Computed values

| compound | space group | case | method | volume per atom [A^3/atom] | expt. |
|---|---|---|---|---|---|
| Au2HfTi | C2/m | - | PET-OMat-S (machine-learned potential) | 18.4 | - |
| Al2SbP | I-42d | at 2 GPa | r2SCAN | 25.1 | - |
| Ba2CaNbS6 | C2/m | external pressure of 2 GPa | PBEsol | 23.8 | - |
| GeSn11 | P31m | - | PET-OMat-S (machine-learned potential) | 35.7 | - |
| AgSe2Y | P-42_1m | - | r2SCAN | 24.6 | - |
| MgCdSe2 | P3m1 | - | PET-OMAD-S (machine-learned potential) | 27.2 | - |
| In3N7Sc4 | I4/mmm | - | PET-MAD-S 1.6 (machine-learned potential) | 11.9 | - |
| SSe3Zn4 | Pmm2 | - | HSE06 | 22.3 | - |
| Ge6SSeTe4 | P-3m1 | - | MACE-MPA-0 (machine-learned potential) | 25.1 | - |
| La4Zn4InSn3 | Pm | - | r2SCAN | 25.6 | - |
| BrCoO | Pmmn | - | r²SCAN+rVV10 | 15.4 | - |
| C20H12N4S4 | C2/c | at 2 GPa | rVV10 | 9.9 | C20H12N4S4 (C2/c) at ambient pressure: volume 11.37 Å³/atom (293 K, diffraction) |